Computed values

PBE0@PBE predicts that tungsten dioxydichloride (space group Pmc2_1, #26) (-2% uniaxial deformation along [100]) has a calculated minimum vertical band gap of 3.987 eV. Measurements on unstrained WO2Cl2 (Cc) find a band gap of 2.8 eV (UV-vis diffuse reflectance).